| Formula | Space group | Case | Theory | Remark | Result | experimental value |
|---|---|---|---|---|---|---|
| Ga4Se3S | P3m1 | - | rev-vdW-DF2 | - | harmonic mean of the directional hole effective masses 0.237 m0 | - |
| Sc<sub>4</sub>InAlN<sub>6</sub> | Cm | +3.6% shear strain between [100] and [010] | vdW-DF2 | - | calculated E<sub>g</sub> (direct) 1.251 eV | - |
| vanadium(III) nitride | P6<sub>3</sub>/mmc | - | GGA-PBEsol | - | min. optical phonon freq. at Γ (imag. as negative) 292.1 cm^-1 | - |
| In2GaAs2P5 | R3m | - | SCAN | - | DOS within ~0.2 eV of E<sub>F</sub> 0.093 states/eV per atom | - |
| MnFeCo | P3m1 | +1.6% uniaxial strain along [11-20] | MACE-MPA-0 (machine-learned potential) | - | E<sub>strained</sub> − E<sub>unstrained</sub> 1.485 meV per atom; uniaxial tensile stress (negative in compression) 2.574 GPa | - |
| Hf3TiO8 | P4/mmm | on the lattice of Hf3ZrO8 | GGA-PBEsol | doubtful | harmonic mean of the directional hole effective masses 0.638 m0 | - |
| CsAgH4SO5 | Cm | - | GGA-PBE | - | E<sub>f</sub> -1.11 eV atom⁻¹ | - |
| 3R-MoSe2 | R3m | - | HSE06@PBE | - | calculated E<sub>g</sub> (direct) 2.100 eV | MoSe2 (P63/mmc): smallest direct gap 1.42 eV (bulk) |
| TiNbSe<sub>4</sub> | Cmmm | - | rSCAN | - | D(E<sub>F</sub>) 0.512 states/eV per atom | - |
| Li<sub>7</sub>Pb<sub>2</sub> | Cmmm | +1.5% uniaxial strain along [100] | PET-OMat-S (machine-learned potential) | - | mean atomic volume 18.7 Å³ per atom | unstrained Li7Pb2 (P-3m1): volume 18.66 Å³/atom (diffraction) |
| chalcopyrite magnesium silicon nitride | I-42d | -3.6% biaxial strain in the (001) plane | CHGNet 0.3.0 (machine-learned potential) | - | E<sub>strained</sub> − E<sub>unstrained</sub> 13.87 meV per atom; mean biaxial stress (tension positive) -5.987 GPa | - |
| MnGeS2 | Pmmm | - | PET-OMat-S (machine-learned potential) | - | bulk modulus K 64 GPa | - |
| Ta<sub>5</sub>CrC<sub>3</sub>Si<sub>3</sub> | Cm | - | PW91 | - | DOS within ~0.4 eV of E<sub>F</sub> 0.433 states/eV per atom | - |
| MgHg<sub>3</sub>O<sub>4</sub> | Amm2 | - | GGA-PBEsol | - | E<sub>f</sub> -0.82 eV atom⁻¹ | - |
| InAlAsSb | R3m | -1% uniaxial strain along [0001] | GGA-PBE | - | mean atomic volume 29.7 Å³ per atom | - |
| alpha-Mg3Bi2 | P-3m1 | - | GGA-PBEsol | - | E<sub>f</sub> -0.25 eV atom⁻¹ | formation enthalpy -30.3 kcal/mol (298 K) |
| NdFeAuSi3 | P-6m2 | - | GGA-PBE | - | net spin moment 0.56 Bohr magnetons per atom | - |
| VS2 | - | sheet, +1% biaxial strain in its plane | PBE+U | - | net spin moment 0.33 Bohr magnetons per atom | - |
| ScB<sub>3</sub>N<sub>4</sub> | Imm2 | on the lattice of AlB3N4 | GFN1-xTB (tight binding) | - | calculated E<sub>g</sub> 0.45 eV | - |
| lonsdaleite germanium | - | started as lonsdaleite | Tersoff (force field) | - | elastic stiffness coefficient c<sub>44</sub> 53.63 GPa; energy per atom referenced to the P63/mmc structure 0.00 meV per atom; isotropic Poisson ratio (VRH) 0.195; calculated Vickers hardness (empirical relation) 8.771 GPa; longitudinal sound velocity v<sub>l</sub> (polycrystalline) 5.362 km/s; transverse elastic wave velocity in the polycrystal 3.301 km/s | Ge (Fd-3m): microindentation hardness 800 kgf/mm² (single crystal), longitudinal speed of sound 5.41 km/s; Ge (cubic, Fd-3m): transverse speed of sound 3.207 km/s (0 K); Ge (diamond cubic, Fd-3m): Poisson's ratio 0.278 (125 to 375 K) |
| MgZnSi<sub>4</sub>O<sub>10</sub> | Amm2 | - | rigid-ion Morse (force field) | doubtful: it relaxed to a cell whose proportions differ from the given one's by over 8% | min. optical phonon freq. at Γ (imag. as negative) -56.32 cm^-1 | - |
| GeBiSbTe₄ | R3̄m | at 4 GPa | r2SCAN+rVV10 | - | unit-cell parameter a 4.200 angstrom; c 80.09 angstrom; theoretical density 7.442 g/cm^3; mean nearest-neighbour (NN) spacing 2.955 angstrom; shortest Te nearest-neighbour distance 2.917 angstrom; first-shell Te bond distance (max.) 3.190 angstrom | - |
| HfCrN<sub>2</sub> | P-6m2 | - | r2SCAN+rVV10 | doubtful: it includes the strain energy of another functional's geometry | E<sub>f</sub> -0.94 eV atom⁻¹ | - |
| Ba<sub>4</sub>HfZr<sub>3</sub>O<sub>12</sub> | Im-3m | +1% biaxial strain in the (001) plane | LDA | - | calculated E<sub>g</sub> (direct) 3.181 eV | - |
| Fe<sub>2</sub>SnBi<sub>3</sub>O<sub>8</sub> | Ama2 | - | r²SCAN | - | maximum local spin moment 4.010 Bohr magnetons | - |
| InGaTiAs<sub>3</sub> | P3m1 | - | GGA-PBE | - | net spin moment 0.16 Bohr magnetons per atom | - |
| V<sub>2</sub>Se<sub>5</sub> | Pmmn | - | LAK | doubtful: it includes the strain energy of another functional's geometry | energy per atom referenced to the I4/mmm structure -127.4 meV per atom | - |
| TaTiC<sub>2</sub> | P-6m2 | at 3 GPa | GGA-PBEsol | - | unit-cell parameter a 3.092 angstrom; c 5.009 angstrom; theoretical density 10.12 g/cm^3; mean nearest-neighbour (NN) spacing 2.170 angstrom; average distance from the Ti site to its 6 nearest neighbors 2.159 angstrom | - |
| MoWCO | P3m1 | - | PET-OMAD-S (machine-learned potential) | without LO-TO splitting | highest phonon wavenumber at q = 0 (without LO–TO splitting) 797 cm^-1 | - |
| C1b MnPtSb | - | - | LDA | doubtful | DOS within ~0.4 eV of E<sub>F</sub> 0.277 states/eV per atom | - |
| In | Im-3m | - | LDA | - | mean atomic volume 25.1 Å³ per atom | In (I4/mmm): volume 26.14 Å³/atom (diffraction) |
| NaLiNb<sub>2</sub>O<sub>6</sub> | R3 | +3.6% biaxial strain in the (0001) plane, other dimensions held | rev-vdW-DF2 | - | electron effective mass 1.30 m0 | - |